Calculated properties

With r2SCAN meta-GGA, we obtain for hexagonal FePdS2 (P-6m2) (-2% uniaxial deformation along [0001]) (remark: doubtful) an orbital magnetic moment of the most magnetic element of 0.033 Bohr magnetons, an energy difference ΔE with respect to the unstrained lattice of 7.446 meV atom⁻¹ and a uniaxial tensile stress (negative in compression) of -7.710 GPa.
With GGA-PBEsol, we obtain for CuMo8 (I4/mmm) (on the lattice of TiMo8) a C33 of 410.0 GPa, a C44 of 87.00 GPa, a Poisson's ratio from the Hill-averaged bulk and shear moduli of 0.346, a polycrystalline longitudinal sound velocity of 5.851 km/s, a transverse sound velocity v_t of the polycrystalline aggregate of 2.835 km/s and a Debye temperature Θ_D from the average sound velocity of 382.1 K.
Calculations on tetragonal Pb2SeTe4Zn3 (I4mm) with SG4 yield a density of states N(E) averaged over approximately E_F ± 0.2 eV of 0.348 states/eV per atom.
Calculations on tetragonal CeCoSi (P4/nmm) with DFT-LDA yield a total magnetic moment per atom of 0.3 Bohr magnetons per atom.
Calculations on rhombohedral Ca3O6V2 (R-3c) with MACE-MPA-0 (machine-learned potential) yield a bulk modulus of 109 GPa.
With r2SCAN meta-GGA, we obtain for orthorhombic CuLa3 (Cmcm) a ΔH_f of -0.1 eV atom⁻¹.
With AM05, we obtain for orthorhombic Al4Co2Ir3 (Pmmm) (spin spiral, turn angle 120°) a total magnetic moment per atom of 0.0 Bohr magnetons per atom.
With r2SCAN meta-GGA, we obtain for monoclinic PdPt6Ti (C2/m) a density of states N(E) averaged over approximately E_F ± 0.2 eV of 0.972 states/eV per atom.
Calculations on PbH4 (C2/c) with rMS-RPBEl yield a theoretical lowest direct band-gap energy E_dir of 4.699 eV.
With HSE06+D3(BJ), we obtain for monoclinic Ga2InTe3 (C2/m) a theoretical VBM–CBM gap of 1.6 eV.
Calculations on CaMn2Sb2 (P-3m1) (+2% biaxial strain in the (0001) plane) with GGA-PBEsol (remark: not the ground state) yield a cell parameter a of 4.258 Å, a unit cell dimension c of 7.427 Å, a density ρ of 5.604 g/cm³, a mean nearest-neighbor separation of 2.694 Å, a minimum first-shell coordination distance d_min of Ca of 3.142 Å and a longest Ca–X distance (X = first-shell neighbor) of 3.142 Å. Experiment gives unstrained CaMn2Sb2 (P-3m1) a = 4.52, c = 7.456 Å (single crystal, 120 K, single-crystal XRD).
With GGA-PBEsol, we obtain for monoclinic As3GeInZn (Cm) a ΔH_f of -0.1 eV atom⁻¹.
Calculations on Ti2NbNi3Cu3Al3 (Imm2) (at 15 GPa) with r2SCAN+rVV10 yield a density of states N(E) averaged over approximately E_F ± 0.4 eV of 0.319 states/eV per atom.
Calculations on Sn2HfH8 (C2/m) with r2SCAN+rVV10 yield a density of states N(E) averaged over approximately E_F ± 0.4 eV of 0.161 states/eV per atom.
Calculations on orthorhombic CdCl3Li (Cmc21) with PET-OMat-S (machine-learned potential) (remark: doubtful: it includes the strain energy of another functional's geometry) yield a ΔH_f of -1.5 eV atom⁻¹.
With GGA-PBEsol, we obtain for rhombohedral Ni9ScY2 (R-3m) (at 1.5 GPa) a total magnetic moment per atom of 0.0 Bohr magnetons per atom.